Computed values

As measured, RbYS2 (R-3m) has a band gap of 4.04 eV (doped, band edge in photoluminescence excitation).
Q: What does WC give for RbYS2 (space group R-3m, #166)?
A: The calculated width of the largest electronic gap close to EF is 2.246 eV and the calculated HOMO-LUMO energy gap ΔEHL is 2.246 eV.